{"compound": "cubic zinc(II) selenide", "method": "r2SCANh", "aggregate shear modulus [GPa]": 30.5, "isotropic modulus of elasticity E [GPa]": 79.2, "Poisson's ratio (polycrystalline average)": 0.300, "elastic modulus C11 [GPa]": 91.2, "elastic modulus C12 [GPa]": 53.3, "elastic modulus C13 [GPa]": 53.3, "measured": "shear modulus = 29.1 GPa, Young's modulus = 67 GPa (zincblende), Poisson's ratio = 0.28 (zinc blende), C11 = 80.96 GPa (cubic, single crystal, 298 K), C12 = 48.81 GPa (single crystal)"}
{"compound": "LaRu4P12", "space_group": "Im-3", "method": "optB86b-vdW", "aggregate shear modulus [GPa]": 102, "isotropic modulus of elasticity E [GPa]": 255, "Poisson's ratio (polycrystalline average)": 0.246, "elastic modulus C11 [GPa]": 302, "elastic modulus C12 [GPa]": 100, "elastic modulus C13 [GPa]": 100}
{"compound": "eta-TiNi3", "space_group": "P63/mmc", "method": "r2SCANh", "aggregate shear modulus [GPa]": 113, "isotropic modulus of elasticity E [GPa]": 289, "Poisson's ratio (polycrystalline average)": 0.283, "elastic modulus C11 [GPa]": 386, "elastic modulus C12 [GPa]": 151, "elastic modulus C13 [GPa]": 127}
{"compound": "Nb2SnC MAX phase", "space_group": "P63/mmc", "method": "HSE06", "aggregate shear modulus [GPa]": 94.3, "isotropic modulus of elasticity E [GPa]": 241, "Poisson's ratio (polycrystalline average)": 0.279, "elastic modulus C11 [GPa]": 286, "elastic modulus C12 [GPa]": 109, "elastic modulus C13 [GPa]": 141, "measured": "Young's modulus = 216 GPa (211 MAX phase)"}
{"compound": "AlB2-type vanadium diboride", "space_group": "P6/mmm", "method": "MS2", "aggregate shear modulus [GPa]": 262, "isotropic modulus of elasticity E [GPa]": 608, "Poisson's ratio (polycrystalline average)": 0.162, "elastic modulus C11 [GPa]": 737, "elastic modulus C12 [GPa]": 118, "elastic modulus C13 [GPa]": 130, "measured": "Young's modulus = 510 GPa"}
{"compound": "phenacite (beryllium orthosilicate)", "method": "BEEF-vdW", "aggregate shear modulus [GPa]": 95.1, "isotropic modulus of elasticity E [GPa]": 241, "Poisson's ratio (polycrystalline average)": 0.267, "elastic modulus C11 [GPa]": 302, "elastic modulus C12 [GPa]": 129, "elastic modulus C13 [GPa]": 78.9, "measured": "shear modulus = 98.9 GPa (isotropic average of measured elastic constants), C11 = 341.9 GPa (phenacite, single crystal, 298 K), C12 = 148 GPa (phenacite, single crystal, 298 K), C13 = 136 GPa"}
{"compound": "cobalt disulphide", "space_group": "Pa-3", "method": "rVV10", "aggregate shear modulus [GPa]": 63.4, "isotropic modulus of elasticity E [GPa]": 161, "Poisson's ratio (polycrystalline average)": 0.268, "elastic modulus C11 [GPa]": 193, "elastic modulus C12 [GPa]": 76.4, "elastic modulus C13 [GPa]": 76.4}
{"compound": "niobium triselenide", "space_group": "P21/m", "method": "LDA", "aggregate shear modulus [GPa]": 26.9, "isotropic modulus of elasticity E [GPa]": 68.7, "Poisson's ratio (polycrystalline average)": 0.275, "elastic modulus C11 [GPa]": 60.8, "elastic modulus C12 [GPa]": 21.5, "elastic modulus C13 [GPa]": 34.0, "measured": "Young's modulus = 250 GPa (298 K, along chain axis, vibrating reed)"}
{"compound": "cubic CABB", "method": "LAK", "aggregate shear modulus [GPa]": 8.76, "isotropic modulus of elasticity E [GPa]": 23.5, "Poisson's ratio (polycrystalline average)": 0.342, "elastic modulus C11 [GPa]": 42.1, "elastic modulus C12 [GPa]": 16.2, "elastic modulus C13 [GPa]": 16.2, "measured": "Young's modulus = 22.6 GPa, C11 = 40.2 GPa (single crystal, 293 K, Brillouin light scattering), C12 = 19.4 GPa (single crystal, 293 K, Brillouin light scattering)"}
{"compound": "rock-salt CaSe", "space_group": "Fm-3m", "method": "vdW-DF3-opt2", "aggregate shear modulus [GPa]": 35.8, "isotropic modulus of elasticity E [GPa]": 87.4, "Poisson's ratio (polycrystalline average)": 0.221, "elastic modulus C11 [GPa]": 121, "elastic modulus C12 [GPa]": 17.6, "elastic modulus C13 [GPa]": 17.6}
{"compound": "NaCl-type samarium monosulphide", "system": "explicit 4f valence electrons", "method": "B3LYP", "aggregate shear modulus [GPa]": 33.5, "isotropic modulus of elasticity E [GPa]": 81.2, "Poisson's ratio (polycrystalline average)": 0.210, "elastic modulus C11 [GPa]": 108, "elastic modulus C12 [GPa]": 15.7, "elastic modulus C13 [GPa]": 15.7, "measured": "shear modulus = 36.5 GPa (NaCl type, polycrystal), Young's modulus = 83 GPa (piezoelectric ultrasonic composite oscillator), Poisson's ratio = 0.208 (NaCl type, polycrystal), C11 = 120 GPa (cubic), C12 = 11 GPa (cubic)"}
{"compound": "copper(II) metaarsenite", "space_group": "P42/mbc", "method": "r2SCAN+D4", "aggregate shear modulus [GPa]": 17.6, "isotropic modulus of elasticity E [GPa]": 46.2, "Poisson's ratio (polycrystalline average)": 0.315, "elastic modulus C11 [GPa]": 42.4, "elastic modulus C12 [GPa]": 35.8, "elastic modulus C13 [GPa]": 21.8}
{"compound": "chalcopyrite CuGaSe2", "space_group": "I-42d", "method": "MS2", "aggregate shear modulus [GPa]": 30.8, "isotropic modulus of elasticity E [GPa]": 80.5, "Poisson's ratio (polycrystalline average)": 0.306, "elastic modulus C11 [GPa]": 94.5, "elastic modulus C12 [GPa]": 55.8, "elastic modulus C13 [GPa]": 56.5}
{"compound": "chalcopyrite cadmium tin diarsenide", "method": "PBE", "aggregate shear modulus [GPa]": 22.9, "isotropic modulus of elasticity E [GPa]": 59.1, "Poisson's ratio (polycrystalline average)": 0.291, "elastic modulus C11 [GPa]": 67.3, "elastic modulus C12 [GPa]": 37.2, "elastic modulus C13 [GPa]": 37.5, "measured": "Young's modulus = 75.3 GPa"}
{"compound": "AlB2-type chromium diboride", "space_group": "P6/mmm", "method": "PBEsol", "aggregate shear modulus [GPa]": 197, "isotropic modulus of elasticity E [GPa]": 477, "Poisson's ratio (polycrystalline average)": 0.212, "elastic modulus C11 [GPa]": 640, "elastic modulus C12 [GPa]": 159, "elastic modulus C13 [GPa]": 133, "measured": "shear modulus = 175 GPa (single crystal, 300 K, rectangular parallelepiped resonance), Young's modulus = 422.5 GPa (single crystal, 300 K, rectangular parallelepiped resonance), Poisson's ratio = 0.207 (300 K, Hill average of measured elastic constants), C11 = 583.7 GPa (single crystal, 300 K, rectangular parallelepiped resonance), C12 = 117.3 GPa (single crystal, 300 K, rectangular parallelepiped resonance), C13 = 119.7 GPa (single crystal, 300 K, rectangular parallelepiped resonance)"}
{"compound": "gamma'-molybdenum monocarbide", "space_group": "P63/mmc", "method": "HSE06", "aggregate shear modulus [GPa]": 144, "isotropic modulus of elasticity E [GPa]": 384, "Poisson's ratio (polycrystalline average)": 0.330, "elastic modulus C11 [GPa]": 590, "elastic modulus C12 [GPa]": 176, "elastic modulus C13 [GPa]": 339, "measured": "MoC (hexagonal): Poisson's ratio = 0.204"}